Crystal; Symmetry; System; experiment; Theory; Result
W2B3; No. 166; -; -; r2SCAN+rVV10; cell volume per atom 10.1 Å³ per atom
elemental gallium (Ga); No. 58; (101) surface plane; Ga (Cmce): work function 4.2 eV; GGA-PBEsol; work function φ 4.22 eV
PbYDy2B; No. 123; (101) surface plane; -; r²SCAN; surface energy σ 1.32 J/m^2
Sc3Sb2S; P-3m1; (10-13) surface; -; r²SCAN; surface energy σ 0.67 J/m^2
In2Al3BiSb4; R3m; wavelength: 980, thickness: 1000, diameter: 20, bias: 1, gap: HSE06, bands: hse06; -; HSE06, with r2SCAN's spin-orbit correction; calculated photodiode band gap 0.78 eV
NiPbLi2O4; No. 91; temperature: 300; -; Boltzmann equation in r2SCAN+U; r2SCAN+U average phonon linewidth-to-frequency ratio at 300 K 27.6 %
MoGe2; P6222; -; MoGe2 (β, MoSi2 type, I4/mmm): density 8.91 g/cm³ (X-ray); r²SCAN; "density 8.88 g/cm^3; formation energy ΔEcp relative to the most competing phases 93 meV atom⁻¹; atomisation energy per atom 4.51 eV atom⁻¹"
MgNiO2; R-3m; -; -; r2SCAN+U; "maximum atomic magnetic moment μ_max 1.68 μ_B; magnetisation μ0M 0.00 T; E(lowest non-FM order) − E(FM) -55 meV per magnetic atom"
In4HgP4S; No. 160; -; -; r2SCAN+rVV10; cell volume per atom 25.5 Å³ per atom
BeZn3S4; No. 31; temperature: 300; -; Boltzmann equation in r2SCAN; "average κL (r2SCAN, 300 K) 17.3 W/m-K; lattice thermal conductivity along the least conductive direction at 300 K (BTE, r2SCAN) 17.05 W/m-K; lattice thermal conductivity anisotropy ratio κ_max/κ_min at 300 K (BTE, r2SCAN) 1.02; ⟨Γ/ω⟩ (phonon BTE, r2SCAN, 300 K) 0.75 %; proportion of κL due to wave-like phonon tunnelling at 300 K (Boltzmann equation, r2SCAN) 0.79 %"
RbNaAl2Bi2Sb6; Pmn21; temperature: 600, bands: hse06, carriers: electrons, doping: 19; -; strained cells' levels (r2SCAN, without spin-orbit coupling); electron DP constant 2.8 eV
Ir2Te5; No. 2; -; -; r²SCAN; "G 53 GPa; Young modulus 129 GPa"
magnesium germanium diphosphide (MgGeP2); No. 122; -; -; r²SCAN; electronic dielectric permittivity εel (r2SCAN meta-GGA) 8.38
wurtzite magnesium monosulfide; -; temperature: 300; -; Boltzmann equation in r2SCAN; "average κL (r2SCAN, 300 K) 40.6 W/m-K; lattice thermal conductivity along the least conductive direction at 300 K (BTE, r2SCAN) 39.85 W/m-K; lattice thermal conductivity anisotropy ratio κ_max/κ_min at 300 K (BTE, r2SCAN) 1.06; ⟨Γ/ω⟩ (phonon BTE, r2SCAN, 300 K) 0.63 %; proportion of κL due to wave-like phonon tunnelling at 300 K (Boltzmann equation, r2SCAN) 0.18 %"
Cd2Mg4SeS5; No. 156; temperature: 300; -; r²SCAN; c-axis κ_lat at 300 K from first-principles Boltzmann transport (r²SCAN) 3.01 W/m-K
CuAsTeSe; No. 62; temperature: 300; -; r2SCAN+rVV10; "r2SCAN-BTE phonon thermal conductivity at 300 K, maximised over all directions 2.68 W/m-K; Tr(κL)/3 of the isotopically pure material at 300 K (BTE, r2SCAN functional) 2.01 W/m-K; relative weight of four-phonon processes in the scattering of heat-conducting phonons at 300 K (r2SCAN Boltzmann transport) 11.5 %; Λ at κ_cum/κL = 0.5 (r2SCAN phonon BTE, 300 K) 32.7 nm; κL along a at 300 K (BTE, r2SCAN) 2.42 W/m-K; κph(300 K) parallel to b from the Peierls–Boltzmann equation at the r²SCAN level 2.68 W/m-K"